DFT results

Within MS-PBEl, alpha-bismuth ferrite is found to have a maximum local spin moment of 3.920 μ_B. As measured, it has an ordered moment of 4.11 μB (rhombohedrally distorted perovskite, single crystal, for Fe).
A Nb_Hf center (site 1 of 2) in ordered Hf₀.₈Zr₀.₂S₂ [P3̄m1] (1 of 12 replaced) was studied in rVV10 (remark: doubtful: the moment doesn't fit the electron count, so bands are partly filled on this k-mesh), where its total magnetic moment per cell equals 0.625 μ_B and its maximum local spin moment equals 0.353 μ_B.